Computed values

Measurements on PbSe0.5Te0.5 (alloy, Fm-3m) find a band gap of 0.3 eV (300 K, optical gap). LDA predicts that Pb2SeTe [Imma] (remark: doubtful: the gap is so narrow that the bands may be crossed or inverted) has a calculated energy band gap of 0.09 eV.

r2SCAN+D3(BJ) predicts that BiSb₃Se₃ [R3̄m] (at the lattice parameters of BiSb₃Te₃) has a calculated energy band gap of 0.00 eV.